1. α-GeTe [R3m]: revPBE theoretical VBM–CBM gap 0.59 eV [measured: band gap 0.6 eV (distorted rock salt)]
2. fluorite-type SrCl2 [Fm-3m]: rev-vdW-DF2 theoretical VBM–CBM gap 5.11 eV [measured: band gap 7.5 eV]
3. Cs₂ZnSn₃Se₈ [#19], cell and ions relaxed in r2SCAN+rVV10: HISS theoretical VBM–CBM gap 2.35 eV [measured: band gap 2.12 eV (orthorhombic)]
4. β-FeSO₄: r²SCAN0 theoretical VBM–CBM gap 5.38 eV
5. alpha-CdSO₄: revTPSS theoretical VBM–CBM gap 3.42 eV
6. CdSiP₂ [#122], structure from r2SCAN relaxation: CAM-B3LYP theoretical VBM–CBM gap 4.67 eV [measured: band gap 2.2 eV]
7. Na₂ZnSn₂S₆ [#43]: DFT-PBE theoretical VBM–CBM gap 1.70 eV [measured: band gap 2.71 eV (orthorhombic)]
8. Ba₂NiWO₆ [#225]: B3LYP theoretical VBM–CBM gap 4.86 eV [measured: band gap 3.2 eV (powder, UV-visible diffuse reflectance)]
9. K₄Nb₆O₁₇ [#33], structure from r2SCAN relaxation: DFT-HSE06 theoretical VBM–CBM gap 4.31 eV [measured: band gap 3.4 eV (layered structure)]
10. CdI2-type MgI₂: DFT-HSE06 theoretical VBM–CBM gap 4.60 eV
11. cubic Ag₃PO₄: DFT (LDA) theoretical VBM–CBM gap 0.10 eV
12. Ba₄Ge₃S₉Cl₂ [#173]: BEEF-vdW theoretical VBM–CBM gap 2.57 eV [measured: band gap 2.91 eV (hexagonal)]
13. SrZrO3 [Pnma], on the r2SCAN structure: HISS theoretical VBM–CBM gap 6.16 eV
14. LuCd4O(BO3)3 [Cm]: SCAN theoretical VBM–CBM gap 2.54 eV
15. Ca4GdO(BO3)3 [Cm]: HSEsol theoretical VBM–CBM gap 6.12 eV
16. NaAsS2 [P21/c], on the r2SCAN structure: PBE0 theoretical VBM–CBM gap 2.70 eV [measured: band gap 2.23 eV]
17. TlBiTe₂ [#166], cell and ions relaxed in r2SCAN+rVV10: G₀W₀@HSE06 theoretical VBM–CBM gap 0.80 eV
18. MoI₂ [#64]: HSE06+D3 theoretical VBM–CBM gap 2.53 eV
19. CsDyZnTe₃ [#63], cell and ions relaxed in r2SCAN+rVV10: G₀W₀@PBE (remark: 4f levels left out) theoretical VBM–CBM gap 2.48 eV [measured: band gap 2.12 eV (approximate value)]
20. tetragonal KHF₂: DFT (LDA) theoretical VBM–CBM gap 7.25 eV
21. MnBr2 [P-3m1]: HSE06+D3 (remark: D3 may have made this false) theoretical VBM–CBM gap 4.57 eV [measured: MnBr2 (P-3m1): band gap 5.1 eV (film, 2 layers, 1.7 K, scanning tunnelling spectroscopy)]
22. Li₂In₂GeS₆ [#9], structure from r2SCAN relaxation: DFT-HSE06 theoretical VBM–CBM gap 3.13 eV [measured: band gap 3.45 eV (powder)]
23. EuCd₂P₂ [#164]: DFT-HSE06 theoretical VBM–CBM gap 0.94 eV [measured: band gap 1.23 eV (4 K, infrared transmission edge)]
24. monoclinic CrCl₃, r2SCAN+U+rVV10 relaxed structure: DFT-HSE06 theoretical VBM–CBM gap 3.90 eV [measured: optical gap 3.1 eV (monoclinic layered, optical transmission)]